According to DFT-LDA, an atomically thin sheet of SnPtSe4 (space group No. 12) (1-layer) has an ionization potential of 5.65 eV.
According to DFT (PBE), CsMn2P2 (101) (space group No. 139) (7.4-Å-thick slab) has a magnetic moment of 0.98 μB/atom.
According to HSE06@PBE, an atomically thin sheet of Mg2ZnCl6 (space group No. 12) (2-layer) has an electron affinity of 2.76 eV.
According to DFT (PBE), TaNiAl2 (100) (space group No. 119) (5.6-Å-thick slab) has a density of states within about 0.2 eV of the Fermi level of 0.705 states/eV per atom.
At the MACE-MPA-0 (machine-learned potential) level, Si5CGe4 (space group No. 160) shows a formation energy of 0.23 eV/atom.
At the DFT (PBEsol) level, a neutral Ge_Si center in ZrSi4GeN8 (space group No. 82) (28-atom supercell) shows a calculated widest gap near the Fermi level of 2.395 eV and a calculated gap between filled and empty levels of 2.395 eV.
At the PBE+D3(BJ) level, a sheet of Sc2Te3 (space group R-3m) (1 layer) shows an electron affinity of 4.76 eV.
According to r2SCAN meta-GGA, GeC7 (space group P-43m) has a calculated band gap of 2.64 eV.
At the DFT (PBE) level, an atomically thin sheet of HfSn2S5Se shows an ionization potential of 6.12 eV.
At the DFT-LDA level, an atomically thin sheet of GeTiO3 (space group No. 148) (1-layer) shows an ionization potential of 5.93 eV.
At the HSEsol level, Cu2InGaO4 (space group No. 164) shows a calculated band gap of 1.62 eV.
According to MACE-MPA-0 (machine-learned potential), the (101) surface of Zr2Ga (space group I4/mcm) (6.3 Å film) has a surface energy of 1.61 J/m2.
At the PET-OMAD-S (machine-learned potential) level, Pt2GeSi (010) (space group No. 11) (3.6-Å-thick slab) shows a surface energy of 1.16 J/m2.
At the DFT (PBEsol) level, Sr2ZrTiO6 (100) (space group No. 87) (8.4-Å-thick slab) shows an ionization potential of 6.09 eV.
At the r²SCAN+rVV10 level, anatase titanium dioxide (space group No. 141) shows a volume of 11.3 Å³/atom. Experimentally, it has a volume of 11.35 Å³/atom (298 K, diffraction).
At the WC level, a neutral Al vacancy (site 5 of 5) in NbMoAl10 (space group P312) (36-atom cell) shows a density of states within about 0.4 eV of the Fermi level of 0.507 states/eV per atom.
At the vdW-DF-cx level, the (100) surface of IrPtSi2 (space group Pmn21) (3.5 Å film) (remark: doubtful: it includes the strain energy of another functional's geometry) shows a surface energy of 1.83 J/m2.
According to DFT (PBEsol), HfZrGe2O8 (space group No. 119) has a volume of 11.6 Å³/atom.
According to DFT (PBE), a N_O center (site 1 of 2) in monoclinic lanthanum borate (substitution level 1/18) has a substitution energy of 5.20 eV.
According to PBE0@PBE, BiTeI (space group P63mc) has a calculated band gap of 2.25 eV. Measurements on BiTeI (P3m1) find a band gap of 0.38 eV.
According to HSE06@PBE, the (10-10) surface of SiSn (space group P63mc) (3.7 Å film, hydrogen-capped) has an ionization potential of 5.23 eV.
According to DFT (PBEsol), the (110) surface of Li2AuSn (space group F-43m) (6.8 Å film) has a density of states within about 0.2 eV of the Fermi level of 0.433 states/eV per atom.
According to PBE0@PBE, TaNbO5 (space group No. 8) has a calculated band gap of 4.73 eV.
At the r2SCAN meta-GGA level, a neutral V_Ti center in Hf4TiC5 (space group No. 166) (40-atom supercell, referenced to the pure elements) shows a formation energy of 9.58 eV.
At the DFT-LDA level, tetragonal rutile vanadium dioxide (100) (9.1-Å-thick slab) (remark: doubtful: it includes the strain energy of another functional's geometry) shows a surface energy of 1.15 J/m2.
According to DFT (PBE), a sheet of HfZr2Sn3Se12 has a mean distance to the nearest neighbour of 2.709 Å, a height between the outermost atoms of 3.207 Å, a lattice constant a of 7.749 Å, a lattice constant b of 10.17 Å, a mean distance from Hf to its 6 nearest neighbours of 2.701 Å and a mean distance from Zr to its 6 nearest neighbours of 2.720 Å.
According to r2SCAN meta-GGA, Sn4S5TeSe2 (space group Cm) has a volume of 26.0 Å³/atom.
At the r²SCAN+D3(BJ) level, an atomically thin sheet of GaTe (gallium telluride) shows an electron affinity of 3.40 eV.
According to DFT (PBEsol), Ta2HfSi6 (001) (space group No. 21) (13.3-Å-thick slab) has a surface energy of 2.60 J/m2.
According to DFT (PBEsol), B2NP (space group No. 160) has a lattice constant a of 2.893 Å and a lattice constant c of 14.42 Å.
According to PBE+D3(BJ), MgZn5O6 (100) (space group No. 5) (14.5-Å-thick slab) (remark: doubtful: it includes the strain energy of another functional's geometry) has a surface energy of 1.28 J/m2.
According to DFT (PBEsol), Sb4Se2STe3 (space group Cm) has a density of 6.279 g/cm³, a mean distance to the nearest neighbour of 2.750 Å, a lattice constant a of 18.32 Å, a lattice constant b of 4.171 Å, a lattice constant c of 7.414 Å and a β of the conventional cell of 98.23 °.